Calculated properties

With DFT-PBEsol, we obtain for Mg2TiSiN4 in #26 an energy relative to the Pmn21 order of -13.66 meV/atom. With DFT-PBEsol, we obtain for orthorhombic tridymite (silica) in #20 (biaxially strained by +0.8% in the (010) plane) an energy relative to the unstrained cell of 0.118 meV/atom and a mean in-plane stress, positive in tension of 0.249 GPa. Calculations on BaPdSe2O6 in C2/c with DFT-PBEsol yield a formation energy of -1.37 eV/atom. Calculations on N (nitrogen) in #194 (external pressure of 1.5 GPa) with DFT (LDA) yield a theoretical smallest direct gap of 5.938 eV. In the lab, N2 (Pa-3) shows an optical gap of 8.5 eV (film, 6 K, VUV absorption). Calculations on SnPbSeTe in P4/nmm with TASK yield an onset of strong absorption (10 per μm) of 1.165 eV, a reflectance at 589 nm of 52.98 %, a refractive index at 589 nm of 4.173, an extinction coefficient at 589 nm of 2.956, a refractive index at 193 nm of 0.790 and an extinction coefficient at 193 nm of 1.508. Calculations on MgTi3Fe4 in #166 with EAM (force field) yield a shear modulus (Hill average) of 49.19 GPa, a Young's modulus (Hill average) of 132.0 GPa, an elastic constant C11 of 229.9 GPa, an elastic constant C12 of 105.0 GPa, an elastic constant C13 of 81.59 GPa and an elastic constant C33 of 252.7 GPa. With DFT-r2SCAN, we obtain for TaRh2 in #71 a density of states within about 0.2 eV of the Fermi level of 0.990 states/eV per atom, a mean Fermi velocity of 3.280 10⁵ m/s, a shear modulus (Hill average) of 72.96 GPa, a Young's modulus (Hill average) of 199.1 GPa, a Poisson's ratio (Hill average) of 0.365 and a longitudinal speed of sound in a polycrystal of 4.912 km/s. With DFT-PBEsol, we obtain for FeNi9Cu2 in #123 a volume of 10.6 Å³/atom. With r2SCAN+D3(BJ), we obtain for C4H12F4O2Se2Sn2 in #2 (external pressure of 0.5 GPa) a longest distance from O to its first shell of neighbours of 1.715 Å and a change in volume of -3.362 %. Calculations on Mn5FeC2 in Pmn21 (at 2 GPa) with DFT-r2SCAN yield a volume of 8.8 Å³/atom. Calculations on K2HgSiTe4 in #132 (P-42m atomic arrangement with 0% mixed pairs) with SevenNet-0 (machine-learned potential) yield a transverse speed of sound in a polycrystal of 1.221 km/s and an elastic Debye temperature of 125.7 K. With DFT-HSE06, we obtain for MnCo3Fe2Ni2 in P-4m2 (on the lattice of MnCo3Pt2Ni2) a magnetic moment of 2.16 μB/atom. With DFT-HSE06, we obtain for GaAl5P5As in #156 (biaxially strained by -3.6% in the (0001) plane) a lattice constant a of 3.751 Å, a lattice constant c of 19.44 Å, a density of 3.046 g/cm³, a mean distance to the nearest neighbour of 2.332 Å, a shortest distance from Ga to its first shell of neighbours of 2.323 Å and a longest distance from Ga to its first shell of neighbours of 2.438 Å. With PET-OMat-S (machine-learned potential), we obtain for TlSiP in #160 a shear modulus (Hill average) of 29.35 GPa, a Young's modulus (Hill average) of 74.65 GPa, an elastic constant C11 of 90.84 GPa, an elastic constant C12 of 36.39 GPa, an elastic constant C13 of 30.21 GPa and an elastic constant C33 of 117.1 GPa. Calculations on Cs3ReO4 in Imm2 with DFT-PBEsol yield a lowest optical phonon at the zone centre (negative if imaginary) of 23.14 cm⁻¹, a mean electronic relative permittivity of 3.615 and a long-wavelength refractive index (mean over directions) of 1.901. With DFT-PBEsol, we obtain for ordered Ta0.5Nb0.5Sn2 in #97 (biaxially strained by +1.5% in the (110) plane) a density of states within about 0.2 eV of the Fermi level of 0.609 states/eV per atom, an energy relative to the unstrained cell of 7.031 meV/atom and a mean in-plane stress, positive in tension of 3.309 GPa.